1. cubic barium aluminum niobate (space group Fm-3m, cubic): DFT (LDA) (remark: doubtful) mean electron effective mass 0.98 m_e
2. trigonal lead metavanadate (space group P-31m, trigonal): DFT-r2SCAN lowest optical phonon at the zone centre (negative if imaginary) -314.9 cm⁻¹
3. B2PAs (space group P-4m2): DFT-HSE06 volume 12.5 Å³/atom
4. CdInAlO4 (space group Imma): DFT-PBEsol elastic Debye temperature 447.9 K
5. tetragonal HfTi₂Ag₃ (space group P4/mmm, tetragonal), constrained to the HfTi₂Zn₃ lattice: DFT-HSE06 density of states within about 0.2 eV of the Fermi level 0.424 states/eV per atom, spin polarisation near the Fermi level -11.21 %, largest spin moment on one atom 1.006 μB
6. Y2ScAg (space group P4mm), on the lattice of Y2ScZn: DFT-r2SCAN resistivity from phonons at 300 K (in the basal plane) 72.11 μΩ cm, resistivity from phonons at 300 K (along c) 190.9 μΩ cm, electron-phonon coupling constant λ 0.777, electrons' mean free path at 300 K 1.657 nm
7. tetragonal TiPd₂ (space group I4/mmm, tetragonal), uniaxial [100] strain of +3%, laterally clamped: DFT-r2SCAN (remark: without LO-TO splitting) highest zone-center phonon frequency 202 cm-1
8. La2NiCu (space group Amm2): MACE-MPA-0 (machine-learned potential) lowest optical phonon at the zone centre (negative if imaginary) 66.90 cm⁻¹
9. tetragonal magnesium boron nitride (space group P4/mmm, tetragonal), (001) biaxial strain, ε = +3%: DFT-PBEsol lowest optical phonon at the zone centre (negative if imaginary) 145.4 cm⁻¹
10. orthorhombic MgZn₂O₃ (space group Imm2, orthorhombic): DFT-r2SCAN formation energy -2.07 eV/atom
11. rhombohedral La₂Ge₂Se (space group R-3m, rhombohedral): DFT-PBEsol formation energy -1.26 eV/atom
12. cubic CaLaInSn (space group F-43m, cubic): PET-OMat-S (machine-learned potential) volume 29.7 Å³/atom
13. ScZrRuIr (space group F-43m): DFT (LDA) bulk modulus 203 GPa
14. monoclinic scandium(III) sulfide (space group C2/m, monoclinic): DFT-r2SCAN (remark: without LO-TO splitting) highest zone-center phonon frequency 374 cm-1
15. cubic YGaF₆ (space group Fm-3m, cubic), (001) biaxial strain, ε = -2%: DFT-PBEsol energy relative to the unstrained cell 11.43 meV/atom, mean in-plane stress, positive in tension -5.793 GPa
16. tetragonal magnesium telluride (space group P4₂/mnm, tetragonal), under 1 GPa: DFT-r2SCAN (remark: without LO-TO splitting) highest zone-center phonon frequency 284 cm-1
17. Zn3S2Se (space group R3m): HLE16 calculated band gap 2.98 eV
18. Cu2GaAlTe2Se2 (space group C2): DFT-HSE06 calculated smallest direct gap 1.545 eV, hole mass (harmonic mean over directions) 0.295 m_e
19. orthorhombic Ta₂WCN₂ (space group Amm2, orthorhombic): DFT-r2SCAN density of states within about 0.2 eV of the Fermi level 0.060 states/eV per atom, Drude plasma energy (mean over directions) 1.673 eV, resistivity times mean free path, ρλ (mean over directions) 90.45 10⁻¹⁶ Ω m²
20. monoclinic AuAlS₂ (space group C2/c, monoclinic), (001) biaxial strain, ε = +0.75%: DFT-r2SCAN (remark: without LO-TO splitting) highest zone-center phonon frequency 448 cm-1
21. monoclinic WAlO₄ (space group C2/m, monoclinic), (001) biaxial strain, ε = -1%: DFT-r2SCAN calculated band gap 1.40 eV
22. monoclinic In₄Al₂NAs₅ (space group Pm, monoclinic): mBEEF (remark: doubtful: it includes the strain energy of another functional's geometry) formation energy -0.30 eV/atom
23. tetragonal Lu₃AgGa₂ (space group P4/mmm, tetragonal): r2SCAN+D3(BJ) volume 20.9 Å³/atom
24. tetragonal AgLi₂PS₄ (space group I-42m, tetragonal), under +6.75% shear between [100] and [001]: DFT-HSE06 calculated smallest direct gap 3.762 eV, energy relative to the unstrained cell 5.607 meV/atom, shear stress 1.334 GPa
25. orthorhombic Pt₂AuZn (space group Pmm2, orthorhombic), constrained to the Pt₂CuZn lattice: DFT-PBEsol density of states within about 0.2 eV of the Fermi level 0.422 states/eV per atom, mean Fermi velocity 6.100 10⁵ m/s, Drude plasma energy (mean over directions) 6.042 eV, resistivity times mean free path, ρλ (mean over directions) 10.10 10⁻¹⁶ Ω m²
26. rhombohedral silver indium selenide (space group R3m, rhombohedral): DFT-PBEsol volume 27.5 Å³/atom; vs lab value: AgInSe2 (I-42d): volume 27.00 Å³/atom (diffraction)
27. BaAg3Si (space group I4mm): PET-OMAD-S (machine-learned potential) formation energy -0.21 eV/atom
28. tetradymite-type Bi2Te2Se (space group R-3m), -1.5% uniaxial strain along [1-100]: GW (G₀W₀@r2SCAN) calculated band gap 0.71 eV; vs lab value: unstrained Bi2Te2Se (R-3m): band gap 0.3 eV
29. rhombohedral ordered Sc₀.₆Ga₀.₄N (space group R-3m, rhombohedral): r2SCAN+rVV10 volume 10.5 Å³/atom
30. trigonal Cu₃Te₂ (space group P-3m1, trigonal): rMS-RPBEl volume 19.1 Å³/atom
31. Ag2Al2STeSe2 (space group C2), +1% biaxial strain in the (001) plane: DFT-PBEsol lowest optical phonon at the zone centre (negative if imaginary) 27.87 cm⁻¹
32. TiCu3 (space group P4/mmm): BEEF-vdW bulk modulus 116 GPa